Simulation summary

compound  symmetry  theory  mean atomic volume [Å3/atom]  expt.
RbBO2  R-3c  DFT (r2SCAN)  16.1  volume 16.12 Å³/atom (293 K, diffraction)
potassium tungsten oxide K$_2$W$_2$O$_7$  Cmc2$_1$, #36  DFT (r2SCAN)  14.9  K2W2O7 (P21/c): volume 14.36 Å³/atom (diffraction)